Calculated properties

According to PBEsol, Co replacing Cu ($\mathrm{Co_{Cu}}$) (site 3 of 3) in eta2-AlCu (1/15 substitution) has a density of states within about 0.4 eV of the Fermi level of 0.230 states/eV per atom. At the LDA level, Ta replacing Nb ($\mathrm{Ta_{Nb}}$) (site 1 of 5) in NbSiC$_{2}$ (Pm) (dopant: Ta, 10%) shows a density of states within about 0.4 eV of the Fermi level of 0.325 states/eV per atom. At the r2SCAN+rVV10 level, neutral antisite Nb on the Ti sublattice ($\mathrm{Nb_{Ti}}$) in TiNb$_{2}$TaC$_{4}$ (P2/m) (supercell of 32 atoms) shows a density of states within about 0.4 eV of the Fermi level of 0.324 states/eV per atom. According to r2SCAN, Ge replacing As ($\mathrm{Ge_{As}}$) in TaNbAsP (Imm2) (1/9 substitution) has a density of states within about 0.4 eV of the Fermi level of 0.232 states/eV per atom. According to revPBE, MoN (P63/mmc) has a density of states within about 0.4 eV of the Fermi level of 0.446 states/eV per atom. At the r2SCAN level, a neutral vacant Pt site ($\mathrm{Va_{Pt}}$) (site 1 of 7) in Pt$_{7}$PdGeSi$_{7}$ (Pm) (supercell of 32 atoms) shows a density of states within about 0.4 eV of the Fermi level of 0.242 states/eV per atom. At the PBE level, HfTiSi$_{4}$ (F222) shows a density of states within about 0.4 eV of the Fermi level of 0.332 states/eV per atom. According to revPBE, MoRu$_{2}$Al (Fm$\bar{3}$m) (remark: doubtful) has a density of states within about 0.4 eV of the Fermi level of 0.748 states/eV per atom. According to PBEsol, a neutral vacant Ge site ($\mathrm{Va_{Ge}}$) in Ni$_{6}$GeSi (P4/mmm) (supercell of 32 atoms) (remark: doubtful) has a density of states within about 0.4 eV of the Fermi level of 0.764 states/eV per atom and a spin polarisation near the Fermi level of -16.18 %. According to r2SCAN, As replacing Si ($\mathrm{As_{Si}}$) (next to 5 Si, 3 Ta and 2 Ti) in Ta$_{3}$TiSi$_{8}$ (C222) (dopant: As, 12.5%) has a density of states within about 0.4 eV of the Fermi level of 0.268 states/eV per atom. At the r2SCAN level, TiTaO$_{4}$ (P4/mmm) (remark: doubtful) shows a density of states within about 0.4 eV of the Fermi level of 0.547 states/eV per atom and a spin polarisation near the Fermi level of 83.22 %. According to optB88-vdW, ScNi2 (Fd-3m) has a density of states within about 0.4 eV of the Fermi level of 0.819 states/eV per atom. According to WC, AuLiGa (F$\bar{4}$3m) has a density of states within about 0.4 eV of the Fermi level of 0.420 states/eV per atom. At the SCAN level, neutral antisite Al on the Ni sublattice ($\mathrm{Al_{Ni}}$) (site 2 of 2) in Ru$_{3}$IrNi$_{2}$Al$_{6}$ (P4mm) (supercell of 24 atoms) shows a density of states within about 0.4 eV of the Fermi level of 0.328 states/eV per atom. At the PBE level, As replacing Si ($\mathrm{As_{Si}}$) (site 1 of 2) in PtPdSi$_{2}$ (P2$_{1}$/m) (at a (010) biaxial strain of -3% (ordered structure's axes), site fraction 1/16) shows a density of states within about 0.4 eV of the Fermi level of 0.250 states/eV per atom. At the RPBE level, L10 NiFe (P4/mmm) shows a density of states within about 0.4 eV of the Fermi level of 0.693 states/eV per atom, a spin polarisation near the Fermi level of -39.53 % and a largest spin moment on one atom of 2.575 μB. When NiFe (alloy, Fm-3m) is measured, the ordered moment is 2.6 μB (for Fe, neutron diffuse scattering). At the PBEsol level, Si replacing C ($\mathrm{Si_{C}}$) (next to 2 Ta and 4 W) in TaWCN (Pmm2) (dopant: Si, 12.5%) shows a density of states within about 0.4 eV of the Fermi level of 0.133 states/eV per atom. At the GFN1-xTB (tight binding) level, Bi replacing Ge ($\mathrm{Bi_{Ge}}$) in GeSi$_{7}$ (R3) (1/4 substitution) shows a density of states within about 0.4 eV of the Fermi level of 0.232 states/eV per atom. According to PBE+D3(BJ), Sb replacing S ($\mathrm{Sb_{S}}$) (next to 3 Re) in SnReS$_{4}$ (P$\bar{6}$m2) (1/16 substitution) has a density of states within about 0.4 eV of the Fermi level of 0.343 states/eV per atom. According to PBE+D3(BJ), Sc replacing Nb ($\mathrm{Sc_{Nb}}$) in NbWS$_{4}$ (P$\bar{6}$m2) (dopant: Sc, 25%) (remark: doubtful: the average over energy may be far from the value at the Fermi level itself, and can even change the other way) has a density of states within about 0.4 eV of the Fermi level of 0.275 states/eV per atom. At the PBEsol level, a neutral Hf-on-Co antisite in Hf2CoCu (P4/mmm) (32-atom cell) shows a density of states within about 0.4 eV of the Fermi level of 0.950 states/eV per atom, a spin polarisation near the Fermi level of 1.03 %, a net spin moment of the cell of 0.867 μB and a largest spin moment on one atom of 0.367 μB. According to SCAN, Nb$_{6}$AlIn (Pm$\bar{3}$) has a density of states within about 0.4 eV of the Fermi level of 1.156 states/eV per atom. At the PBE+D3(BJ) level, SnGe$_{3}$ (P3m1) shows a density of states within about 0.4 eV of the Fermi level of 0.109 states/eV per atom. According to PBEsol, Pd$_{5}$InAs (P4/mmm) has a density of states within about 0.4 eV of the Fermi level of 0.214 states/eV per atom. According to PBE, neutral antisite Hf on the Ti sublattice ($\mathrm{Hf_{Ti}}$) in TiHfCN (R3m) (supercell of 28 atoms) has a density of states within about 0.4 eV of the Fermi level of 0.288 states/eV per atom. At the r2SCAN level, Se replacing Sb ($\mathrm{Se_{Sb}}$) in SrCuSb (P6$_{3}$/mmc) (1/8 substitution) (remark: doubtful) shows a density of states within about 0.4 eV of the Fermi level of 0.230 states/eV per atom. According to PBEsol, MnP-type CoP has a density of states within about 0.4 eV of the Fermi level of 0.485 states/eV per atom. According to PBE, L10 AgAu has a density of states within about 0.4 eV of the Fermi level of 0.277 states/eV per atom, a shear modulus (Hill average) of 27.38 GPa, a Young's modulus (Hill average) of 76.11 GPa and an energy of mixing from Ag and Au in the Fm-3m structure of -61.71 meV/atom. At the PBE level, YNi2B2C (I4/mmm) (remark: doubtful: the average over energy may be far from the value at the Fermi level itself, and can even change the other way) shows a density of states within about 0.4 eV of the Fermi level of 0.407 states/eV per atom. According to PBEsol, Pd replacing Ru ($\mathrm{Pd_{Ru}}$) in CsCl-type RuSi (Pm$\bar{3}$m) (dopant: Pd, 6.25%) has a density of states within about 0.4 eV of the Fermi level of 0.267 states/eV per atom. According to WC, CuAuIn$_{2}$ (Cmmm) has a density of states within about 0.4 eV of the Fermi level of 0.385 states/eV per atom. At the PBEsol level, H replacing O ($\mathrm{H_{O}}$) (site 5 of 7) in Re$_{3}$MoO$_{12}$ (Cmmm) (dopant: H, 4.17%) (remark: doubtful) shows a density of states within about 0.4 eV of the Fermi level of 0.221 states/eV per atom.